Formula; Space group; Case; Method; Remark; Result; experimental value
cubic Laves phase Co₂Zr; -; -; vdW-DF-cx; -; unit cell dimension a 6.818 angstrom; a = 6.9 Å (C15)
D019 Al₃Y; -; -; r²SCAN+rVV10; -; "unit cell dimension a 6.267 angstrom; length of lattice vector c 4.585 angstrom"; a = 6.276, c = 4.582 Å
rock salt SmS; Fm3̄m, no. 225; 4f electrons in the valence; revPBE; -; unit cell dimension a 5.880 angstrom; a = 5.97 Å (rock salt, semiconducting state)
orthorhombic ZnBaF₄; Cmc2₁, no. 36; -; r2SCAN meta-GGA; -; "unit cell dimension a 4.212 angstrom; b-axis length 14.500 angstrom; length of lattice vector c 5.822 angstrom"; a = 4.184, b = 14.496, c = 5.825 Å (113 K, diffraction, on the paper's own axes)
cubic CrSi; P2₁3, no. 198; -; rVV10; -; unit cell dimension a 4.607 angstrom; a = 4.629 Å (cubic B20, X-ray diffraction)
B33 PtHf; Cmcm, no. 63; -; vdW-DF-cx; -; "unit cell dimension a 3.352 angstrom; b-axis length 10.246 angstrom; length of lattice vector c 4.269 angstrom"; -
tetragonal SrO₂; I4/mmm, no. 139; -; vdW-DF3-opt2; -; "unit cell dimension a 3.531 angstrom; length of lattice vector c 6.666 angstrom"; a = 5.03 Å (CaC2 type, larger face-centred tetragonal cell)
monoclinic CdP₄; P2₁/c, no. 14; -; vdW-DF3-opt2; -; "unit cell dimension a 5.268 angstrom; b-axis length 5.157 angstrom; length of lattice vector c 7.655 angstrom; unit cell parameter beta 99.42 degrees"; a = 5.27, b = 5.19, c = 7.66 Å (X-ray diffraction, on the paper's own axes)
ScCl3; R-3; -; HSE06 hybrid DFT; -; "unit cell dimension a 6.459 angstrom; length of lattice vector c 20.892 angstrom"; a = 6.384, c = 17.78 Å (BiI3 type)
B1 LaN; -; -; r2SCAN meta-GGA; -; unit cell dimension a 5.315 angstrom; a = 5.3 Å (NaCl type)
chalcopyrite InLiTe₂; I4̄2d, no. 122; -; PBE+D3; -; "unit cell dimension a 6.364 angstrom; length of lattice vector c 12.636 angstrom"; a = 6.398, c = 12.46 Å
monoclinic CeTl₂P₂S₇; P2₁/c, no. 14; -; revPBE; it relaxed far from the starting structure; "unit cell dimension a 10.245 angstrom; b-axis length 6.893 angstrom; length of lattice vector c 22.980 angstrom; unit cell parameter beta 112.02 degrees"; -
L12 Au₃Pd; Pm3̄m, no. 221; -; rVV10; -; unit cell dimension a 4.144 angstrom; -
hexagonal Sn₃Y₅; P6₃/mcm, no. 193; -; DFT (PBE); -; "unit cell dimension a 8.974 angstrom; length of lattice vector c 6.581 angstrom"; a = 8.902, c = 6.536 Å (hexagonal, hP16)
Co3Al2Si3O12; Ia-3d; -; rVV10; -; unit cell dimension a 11.580 angstrom; a = 11.46 Å (diffraction)
titanite-type CaSi₂O₅; C2/c, no. 15; -; RPBE; -; "unit cell dimension a 6.520 angstrom; b-axis length 8.524 angstrom; length of lattice vector c 6.697 angstrom; unit cell parameter beta 113.85 degrees"; a = 6.342 Å (single crystal, single-crystal X-ray diffraction at room pressure, on the paper's own axes)
ilmenite-type TiCoO₃; -; -; BEEF-vdW; -; "unit cell dimension a 5.103 angstrom; length of lattice vector c 14.053 angstrom"; a = 5.066, c = 13.918 Å (ilmenite type, 298 K, X-ray diffraction)
Li2ZrF6; P-31m; -; MS2; -; "unit cell dimension a 4.954 angstrom; length of lattice vector c 4.641 angstrom"; a = 4.98, c = 4.66 Å (diffraction)
trigonal Mn₂SrAs₂; P3̄m1, no. 164; -; optB88-vdW; -; "unit cell dimension a 4.213 angstrom; length of lattice vector c 7.233 angstrom"; a = 4.296, c = 7.3 Å (trigonal CaAl2Si2-type, 300 K, hexagonal setting, powder XRD Rietveld)
tetragonal Ag₂Gd; I4/mmm, no. 139; -; DFT-LDA; -; "unit cell dimension a 3.646 angstrom; length of lattice vector c 9.108 angstrom"; a = 3.728, c = 9.296 Å (MoSi2 type, X-ray diffraction)
YSi2; P6/mmm; -; r2SCAN meta-GGA; -; unit cell dimension a 4.068 angstrom; a = 3.85, c = 4.14 Å (AlB2 type)
Mg2Si; Fm-3m; -; PBE+D3; -; unit cell dimension a 6.274 angstrom; a = 6.39 Å (β, cubic, precipitate phase in Al-Mg-Si alloys)
Ga2SnGeS6; Fdd2; -; LAK; -; "unit cell dimension a 7.338 angstrom; b-axis length 46.633 angstrom; length of lattice vector c 11.836 angstrom"; a = 7.229, b = 45.366, c = 11.607 Å (298 K, diffraction, on the paper's own axes)
orthorhombic NiGd; Cmcm, no. 63; -; vdW-DF2; -; "unit cell dimension a 3.844 angstrom; b-axis length 10.703 angstrom; length of lattice vector c 4.323 angstrom"; a = 3.778, b = 10.334, c = 4.238 Å (295 K, on the paper's own axes)
Ti5Ge3; P63/mcm; -; HSE06 hybrid DFT; -; "unit cell dimension a 7.524 angstrom; length of lattice vector c 5.185 angstrom"; a = 7.56, c = 5.23 Å (D8_8)
SrMgF4; P21; -; vdW-DF-cx; -; "unit cell dimension a 7.526 angstrom; b-axis length 16.961 angstrom; length of lattice vector c 7.819 angstrom; unit cell parameter beta 104.94 degrees"; -
orthorhombic CsB₃O₅; P2₁2₁2₁, no. 19; -; PBE+D3; -; "unit cell dimension a 5.995 angstrom; b-axis length 8.478 angstrom; length of lattice vector c 9.797 angstrom"; a = 6.18, b = 8.48, c = 9.17 Å (diffraction, on the paper's own axes)
MnNi; P4/mmm; -; AM05; -; "unit cell dimension a 2.491 angstrom; length of lattice vector c 3.549 angstrom"; a = 2.6, c = 3.55 Å (L1_0, small primitive tetragonal cell)
hexagonal Al₅Co₂; P6₃/mmc, no. 194; -; r²SCANh; -; "unit cell dimension a 7.583 angstrom; length of lattice vector c 7.501 angstrom"; a = 7.656, c = 7.593 Å
diamond (C); -; -; HSE06 hybrid DFT; -; unit cell dimension a 3.546 angstrom; a = 3.56 Å (diamond, 298 K)
orthorhombic Ni₃Nb; Pmmn, no. 59; -; rVV10; -; "unit cell dimension a 4.276 angstrom; b-axis length 5.151 angstrom; length of lattice vector c 4.586 angstrom"; a = 4.26, b = 5.116, c = 4.565 Å (diffraction, on the paper's own axes)
triclinic CuWO4; P-1; -; optB88-vdW; -; "unit cell dimension a 4.725 angstrom; b-axis length 4.916 angstrom; length of lattice vector c 5.936 angstrom; α 87.65 degrees; unit cell parameter beta 82.31 degrees; unit cell angle ∠(a, b) 87.10 degrees"; a = 4.71, b = 5.845, c = 4.888 Å (on the paper's own axes)